First-principles data

Crystal	Space group	System	Functional	Remark	Result	experiment
Heusler TiCo2Sn	Fm-3m	-	LDA	-	density of states within about 0.2 eV of the Fermi level 0.899 states/eV per atom; mean Fermi velocity 1.889 10⁵ m/s; spin polarisation near the Fermi level -16.95 %; largest spin moment on one atom 0.785 μB	ordered moment = 1.03 μB (for Co, Moment per Co)
(11-20)-oriented Sc₄GaC₂Sb surface	#187	d_slab = 5.0 Å	LDA	-	density of states within about 0.2 eV of the Fermi level 0.411 states/eV per atom	-
ScTa₂Ga₄	-	(101) film, thickness ≈ 13 Å, indices referred to the ordered cell, In substituted for the outermost Ga	LDA	-	density of states within about 0.2 eV of the Fermi level 0.697 states/eV per atom	-
(100)-oriented CaMgCu surface	#57	d_slab = 17.1 Å	LDA	-	density of states within about 0.2 eV of the Fermi level 0.606 states/eV per atom	-
Y₂AgSe	#63	-	HSE06	-	density of states within about 0.2 eV of the Fermi level 0.444 states/eV per atom	-
Ti4NbRu5	P4/mmm	(110) surface, 8.7 Å film	PBEsol	-	density of states within about 0.2 eV of the Fermi level 0.707 states/eV per atom	-
Nb5Se4	I4/m	(101) surface, 6.4 Å film	HSE06	-	density of states within about 0.2 eV of the Fermi level 0.330 states/eV per atom	-
(001)-oriented NbPt₂Pd₆ surface	#12	d_slab = 11.8 Å	PBEsol	-	density of states within about 0.2 eV of the Fermi level 0.977 states/eV per atom	-
Fe6Ge2P	P-62m	(10-10) surface, 21.8 Å film	r2SCAN	-	density of states within about 0.2 eV of the Fermi level 0.497 states/eV per atom; spin polarisation near the Fermi level -35.38 %; largest spin moment on one atom 2.883 μB	-
(110)-oriented V₄CrMn₃ surface	#123	d_slab = 4.0 Å	PBEsol	-	density of states within about 0.2 eV of the Fermi level 1.497 states/eV per atom	-
ScAl2	P63/mmc	(10-10) surface, 4.6 Å film	MVS	-	density of states within about 0.2 eV of the Fermi level 0.496 states/eV per atom	-
(110)-oriented WIr₂In surface	#123	d_slab = 8.1 Å	LDA	doubtful	density of states within about 0.2 eV of the Fermi level 0.744 states/eV per atom	-